DFT results

Within r²SCAN, ordered Ti₀.₅Zr₀.₅Ni [Fm-3m, cubic] (remark: without LO-TO splitting) is found to have a highest zone-center phonon of 229 cm⁻¹.

Within GGA-PBEsol, wurtzite SZn ((0001) in-plane biaxial strain of +0.8%) (remark: without LO-TO splitting) is found to have a highest zone-center phonon of 336 cm⁻¹. When unstrained SZn (F-43m) is measured, the highest zone-centre phonon is 277.5 cm⁻¹ (16 K, Raman scattering).

Within GGA-PBE, zinc blende CdS (remark: without LO-TO splitting) is found to have a highest zone-center phonon of 217 cm⁻¹. When CdS (F-43m) is measured, the highest zone-centre phonon is 246 cm⁻¹ (film, 4.1 nm, 100 K, in situ resonant Raman).

Within GGA-PBEsol, rutile-type O₂Rh (constrained to the IrO₂ lattice) (remark: doubtful; without LO-TO splitting) is found to have a highest zone-center phonon of 705 cm⁻¹.

Within CHGNet 0.3.0 (machine-learned potential), δ-CW (ε_biax = +2.25% in the (10-10) plane, all other strains zero) (remark: without LO-TO splitting) is found to have a highest zone-center phonon of 310 cm⁻¹.

fluorite CdF₂ (uniaxially strained by -2% along [001]) was studied in GGA-PBEsol (remark: without LO-TO splitting), where its highest zone-center phonon equals 327 cm⁻¹. Experimentally, unstrained CdF2 (Fm-3m) has a highest zone-centre phonon of 315 cm⁻¹ (300 K, Raman scattering).